Simulation summary

Q: What does PET-OMat-S (machine-learned potential) give for CaPdAg (Imma)?
A: The lowest zone-center optical phonon frequency (negative if imaginary) is 60.15 cm-1.

Q: What does r²SCAN give for RhIn2 (P4/mmm)?
A: The E_f is -0.42 eV per atom.

Q: What does r²SCAN give for Cs3AgF6 (P-1) (under 4 GPa) (remark: doubtful: the cells may be in different spin or electronic states, so their differences needn't come from the stated change)?
A: The lowest zone-center optical phonon frequency (negative if imaginary) is 55.88 cm-1.

Task: estimate the r²SCAN result for Au2CdSnSeTe3 (Cm).
Answer: N(E) within ~0.2 eV of E_F 0.055 states/eV per atom

Task: estimate the r²SCAN result for InAl2NSb2 (Cm).
Answer: mass density 5.146 g/cm^3, mean nearest-neighbour (NN) spacing 2.291 Å, unit cell dimension a 13.86 Å, cell parameter along the b axis 3.159 Å, cell length c 6.567 Å and β (conventional cell) 106.9 °

Q: What does PBEsol give for SrPd (Cmcm)?
A: The N(E) within ~0.2 eV of E_F is 0.271 states/eV per atom, the ⟨v_F⟩ is 3.391 10⁵ m/s, the free-carrier plasma energy averaged over all directions is 2.180 eV and the direction-averaged ρλ is 49.72 10⁻¹⁶ Ω m².

Q: What does r²SCAN give for magnesium germanium nitride (I-42d) (under 9 GPa) (remark: without LO-TO splitting)?
A: The highest Γ-point phonon frequency is 797 cm-1.

Q: What does AM05 give for ordered Sn0.25Si0.75O2 (P-4)?
A: The average volume per atom is 16.8 A^3/atom.

Q: What does PET-OMAD-S (machine-learned potential) give for GaAlSb2 (P3m1)?
A: The average volume per atom is 28.8 A^3/atom.

Q: What does HSE06 give for Cu4Zr2Se3S3 (Cm)?
A: The E_f is -0.98 eV per atom.

Q: What does r²SCAN give for Mg4SSeTe2 (Amm2) (remark: doubtful)?
A: The hole effective mass (harmonic mean over directions) is 0.557 m_e.

Task: estimate the MACE-MPA-0 (machine-learned potential) result for BaLaPt4 (F-43m).
Answer: compression modulus 114 GPa

Q: What does HSE06+D3(BJ) give for HfSnSe2Te2 (C2/m) (+2% biaxial strain in the (100) plane)?
A: The computed bandgap is 0.00 eV.

Q: What does LDA give for AsPTe3 (Cm)?
A: The E_f is 0.06 eV per atom.

Q: What does PBEsol give for Sc2Nb2O7 (C2/m)?
A: The average volume per atom is 13.6 A^3/atom.

Task: estimate the r²SCAN result for GaAl2N3 (P3m1) (uniaxial strain ε = -3% along [0001]).
Answer: average volume per atom 10.5 A^3/atom

Q: What does r²SCAN give for NbCo3Al2 (P4/mmm) (under 5 GPa) (remark: without LO-TO splitting)?
A: The highest Γ-point phonon frequency is 412 cm-1.

Task: estimate the HSE06 result for VTaP2 (P-3m1) (same cell size and shape as VWP2).
Answer: lowest zone-center optical phonon frequency (negative if imaginary) 222.0 cm-1

Q: What does PBEsol give for delafossite PdCoO2 (R-3m) (at 10 GPa)?
A: The ab-plane electron-phonon resistivity at 300 K is 2.255 μΩ cm, the c-axis ρ_e-ph at 300 K is 601.2 μΩ cm, the dimensionless electron–phonon coupling λ_el-ph is 0.047 and the electron mean free path (EMFP) at 300 K is 62.49 nm.
Experimentally, PdCoO2 (delafossite, R-3m) at ambient pressure has a resistivity of 2100 μΩ cm (along c, 298 K). Experimentally, PdCoO2 (delafossite, R-3m) at ambient pressure has a resistivity of 2.6 μΩ cm (in the basal plane, 300 K, transport).

Task: estimate the r²SCAN result for Zn5AuCu2 (I4/mmm) (same cell size and shape as Pd5AuCu2).
Answer: N(E) within ~0.2 eV of E_F 0.238 states/eV per atom

Task: estimate the Stillinger-Weber (force field) result for CdHg2Zn3Te6 (P3m1).
Answer: average volume per atom 30.9 A^3/atom

Task: estimate the PBEsol result for WPt2Cu (Pmmm) (remark: without LO-TO splitting).
Answer: highest Γ-point phonon frequency 206 cm-1

Q: What does r²SCAN give for TaCr2SiC4 (P3m1) (at 4.5 GPa)?
A: The magnetic moment is 0.45 μB/atom.

Q: What does MACE-MPA-0 (machine-learned potential) give for AuCu3In2 (Amm2)?
A: The compression modulus is 96 GPa.